First-principles data

## tetragonal BaCu2Se2 (I4/mmm, tetragonal), neutral antisite Cu on the Se sublattice (CuSe), relative to the pure elements, supercell of 25 atoms
optB88-vdW results
E_form: 2.74 eV

## Mg2CdO3 (I4/mmm), (110) surface, 8.9 Å film
PET-OMat-S+D3(BJ) (machine-learned potential) results
surface energy per unit area: 0.84 J m-2

## CsK2Na (P4/mmm)
GGA-PBEsol results
ρ_calc: 1.407 g cm⁻³
mean NN distance: 4.325 Å
unit-cell edge length a: 5.029 Å
mean separation ⟨d⟩ between potassium and its 8 closest neighbors: 4.430 Å
mean separation ⟨d⟩ between sodium and its 8 closest neighbors: 4.139 Å

## rhombohedral BiSbSeTe2 (R3m, rhombohedral)
r2SCAN+rVV10 results
calculated band gap: 0.37 eV

## monoclinic ordered Al0.8Ga0.2As (Cm, monoclinic)
r²SCAN results
remark: doubtful: the result may have an error that comes from the set-up or the analysis
electron band mass: 0.18 m_0

## Rb2SbCl6 (Fm-3m), (111) surface, 11.7 Å film
optB88-vdW results
calculated band gap: 0.00 eV

## LaZn3PbSi (P63/mmc)
r²SCAN results
remark: doubtful: the cell and its end members may not have kept one structure
ΔH_mix relative to LaZn3Si2 (P6/mmm) and LaZn3Pb2 (P6/mmm): 72.25 meV/atom

## tetragonal LiBGeO4(1 0 0) slab (I-4, tetragonal), 11.4-Å-thick slab
GGA-PBE results
electron affinity (EA): 3.77 eV

## delta-GaSe (P63mc), sheet, 3 layers
PBE0@PBE results
calculated band gap: 2.58 eV
lab value: GaSe (P63mc): band gap 2.3 eV (film, 3 layers, 77 K, scanning tunnelling spectroscopy)

## cubic Fe (Fm-3m, cubic)
GGA-PBEsol results
remark: doubtful
near-Fermi-level density of states (DOS, window half-width ≈ 0.2 eV): 1.638 states/eV per atom
average Fermi velocity: 3.693 10⁵ m/s

## zinc-blende AlP(1 1 0) slab (F-43m, cubic), 9.6-Å-thick slab
LDA results
mean NN distance: 2.328 Å
extent of the slab's atomic coordinates along the surface normal: 8.043 Å
minimum atomic pair distance r_min: 2.305 Å

## hexagonal La2Au2SnAs(11-20) slab (P-6m2, hexagonal), 4.7-Å-thick slab
GGA-PBE results
work function: 3.94 eV

## β-Y2Si2O7(1 1 0) slab, 5.4-Å-thick slab
GGA-PBE results
VBM depth below vacuum: 6.10 eV

## wurtzite InN (P63mc), (11-20) surface, 10.7 Å film
GGA-PBE results
VBM depth below vacuum: 5.32 eV

## Pt2GeSi (Pmn21), (100) surface, 5.4 Å film
LDA results
surface energy per unit area: 1.65 J m-2

## hexagonal La2O3, neutral Cu in an interstitial position (Cu(i)), +2% biaxial strain in the (0001) plane, 30-atom supercell
GGA-PBE results
remark: doubtful: the moment doesn't fit the electron count, so bands are partly filled on this k-mesh
M_tot per cell: 0.777 Bohr magnetons
highest spin magnetic moment among all atomic sites: 0.142 Bohr magnetons

## Sc2O3, slab cut parallel to the (0001) plane, approximately 7 Å thick, with Se on the outermost O sites
GGA-PBEsol results
mean NN distance: 2.397 Å
geometric thickness (center to center of the outermost atoms): 6.625 Å
nearest-neighbor distance between a substituted site and the rest of the film: 2.609 Å

## rhombohedral Tl3AsSe3(11-20) slab (R3m, rhombohedral), 9.8-Å-thick slab
GGA-PBEsol results
VBM depth below vacuum: 4.66 eV

## trigonal HfZrVSe6 (P3m1, trigonal)
PBE+D3(BJ) results
average volume per atom: 22.2 Å³/atom

## GaN, slab cut parallel to the (10-10) plane, approximately 14 Å thick, with B on the outermost Ga sites
r²SCAN results
electron affinity (EA): 3.83 eV

## trigonal WMo3Se5Te3 (P3m1, trigonal), neutral H in an interstitial position (H(i)), relative to the pure elements, supercell of 36 atoms
rev-vdW-DF2 results
E_form: 0.79 eV

## orthorhombic TiWTaC3 (Imm2, orthorhombic), neutral W vacancy (VW), 30 atoms per supercell
rSCAN results
near-Fermi-level density of states (DOS, window half-width ≈ 0.4 eV): 0.266 states/eV per atom

## trigonal ordered Sc0.25Al0.75N (P3m1, trigonal), Si atom occupying an Al lattice site (SiAl) (site 1 of 3), 1/12 substitution
GGA-PBEsol results
remark: doubtful
M_tot per cell: 0.124 Bohr magnetons
highest spin magnetic moment among all atomic sites: 0.011 Bohr magnetons

## Cs3AlO3 (P21/c), P substituting for O (site 2 of 3), 1 in 12
GGA-PBE results
remark: doubtful: it includes the strain energy of another functional's geometry
ΔE_sub: 4.55 eV